{"compound": "rhombohedral CdAgSb₂Se₃S₂", "space_group": "#160", "method": "r2SCAN+rVV10", "formation energy [eV per atom]": -0.24}
{"compound": "tetragonal Co₂MnNbSb₂", "space_group": "#122", "method": "r2SCAN", "volume [Å³ per atom]": 17.1}
{"compound": "monoclinic PdHgO₂", "space_group": "#12", "method": "r2SCAN+rVV10", "shear modulus [GPa]": 23, "Young's modulus [GPa]": 64}
{"compound": "monoclinic Ga₁₅CrV₄₇BC₁₆", "space_group": "#6", "method": "r2SCAN", "largest atomic moment [μB]": 1.53, "magnetisation [T]": 0.00, "size of the spin polarisation at Fermi level [%]": 5}
{"compound": "orthorhombic MoTi₂N₄", "space_group": "#65", "method": "r2SCAN", "bulk modulus [GPa]": 229}
{"compound": "(230)-oriented orthorhombic InZn₂SbN₄ surface", "space_group": "#31", "method": "r2SCAN+rVV10", "surface energy [J/m²]": 1.46}
{"compound": "Co3Mn4O14", "space_group": "R3", "method": "r2SCAN+U+rVV10", "remark": "the magnetic order is undecided", "magnetic moment [μB per atom]": 0.62}
{"compound": "garnet-type Cr₂Sr₃Ge₃O₁₂", "method": "r2SCAN+rVV10", "magnetic moment [μB per atom]": 0.00}
{"compound": "tetragonal Ga₂Co", "space_group": "#123", "system": "interstitial hydrogen", "method": "r2SCAN", "binding energy of one added H atom [eV]": -0.14, "volume that one added H atom takes up [Å³]": 1.9, "change of the cell's net moment with one H atom added [μB]": -1.03}
{"compound": "monoclinic Ru₂Se₃S", "space_group": "#4", "method": "HSE06", "volume [Å³ per atom]": 16.7}
{"compound": "(0001)-oriented trigonal PbAl₃Au₂ surface", "space_group": "#164", "method": "PBEsol", "surface energy [J/m²]": 0.29}
{"compound": "Sc14Sn4B18N3", "space_group": "P-3m1", "method": "PBEsol", "magnetic moment [μB per atom]": 0.00}
{"compound": "hexagonal MnN", "space_group": "#194", "expt.": "MnN (theta-MnN, tetragonally distorted NaCl type, I4/mmm): ordered moment 3.3 μB (for Mn, 300 K, neutron powder diffraction)", "method": "r2SCAN", "largest atomic moment [μB]": 3.24, "magnetisation [T]": 0.00, "size of the spin polarisation at Fermi level [%]": 0.00, "lead of parallel spins over the best other order [meV per magnetic atom]": -121}
{"compound": "trigonal Zr₃MnSe₇", "space_group": "#147", "method": "r2SCAN+rVV10", "bulk modulus [GPa]": 43}
{"compound": "orthorhombic GaZn₂O₂N", "space_group": "#36", "method": "HSE06", "calculated least direct gap [eV]": 2.61, "calculated band gap with spin-orbit coupling [eV]": 2.60, "density [g/cm³]": 5.79, "energy above competing phases [meV/atom]": 19}
{"compound": "triclinic TiSc₂O₅", "space_group": "#1", "method": "r2SCAN", "magnetic moment [μB per atom]": 0.00}
{"compound": "half-Heusler SnIrTa", "expt.": "optical gap 2.4 eV (diffuse reflectance)", "method": "DD-r2SCANH with spin-orbit coupling", "calculated band gap [eV]": 1.38}
{"compound": "NiBe3", "space_group": "Fm-3m", "system": "(110) surface", "method": "r2SCAN", "remark": "on (110), with the saddle 0.18 eV below the gas", "barrier to splitting gaseous H2S in r2SCAN [eV]": 0.00}
{"compound": "hexagonal Re₃ScN₆", "space_group": "#182", "method": "r2SCAN", "calculated least direct gap [eV]": 0.23}
{"compound": "MgRh2Ga", "space_group": "P4/mmm", "system": "(103) surface", "method": "r2SCAN", "work function [eV]": 4.17}
{"compound": "orthorhombic BiPtK", "space_group": "#63", "method": "HSE06", "calculated band gap [eV]": 0.00}
{"compound": "rhombohedral InZnNaSeS₂", "space_group": "#160", "method": "r2SCAN", "density [g/cm³]": 4.46, "energy above competing phases [meV/atom]": 36, "cohesive energy [eV/atom]": 3.22}
{"compound": "monoclinic B₇O₂N₅F₂", "space_group": "#4", "method": "r2SCAN+rVV10", "density [g/cm³]": 2.18, "cohesive energy [eV/atom]": 6.62}
{"compound": "L12 YAl3", "space_group": "Pm-3m", "system": "elements: metals", "method": "LDA", "energy of the cheapest swap of two unlike atoms [eV]": 3.41}